Calculated properties

crystal; space group; functional; result; measured
C15 NpFe2; Fd-3m; DFT-PBE; volume 14 Å³/atom; volume = 15.19 Å³/atom (diffraction)
ZrNI; P21/m; PET-MAD, harmonic (on a structure that the potential relaxed and DFT didn't); "lowest optical phonon at Γ (negative if imaginary) by a learned potential 9 cm⁻¹; highest phonon at Γ without the LO shift by a learned potential 658 cm⁻¹; lowest phonon among the waves that double the cell (negative if imaginary) by a learned potential 6 cm⁻¹; most imaginary phonon (negative, or 0 if there is none) by a learned potential 0 cm⁻¹; top of the phonon spectrum by a learned potential 732 cm⁻¹; mean phonon frequency by a learned potential 268 cm⁻¹"; -
CaMgGe; Pnma; DFT-r2SCAN; bulk modulus 51 GPa; -
Li3FePtO5; C2/m; r²SCAN+U; computed least direct gap 1.07 eV; -
BiAsPoO2; P21/c; r²SCAN+rVV10; energy of formation -0.8 eV/atom; -
TlNbO3; Ima2; DFT-r2SCAN; energy above competing phases -35 meV/atom; -
Sc4Ru7Ge2As4; Fmm2; DFT-r2SCAN; "shear modulus 107 GPa; Young's modulus 268 GPa"; -
TlIrTeCl2; Pnma; DFT-HSE06; computed least direct gap 2.45 eV; -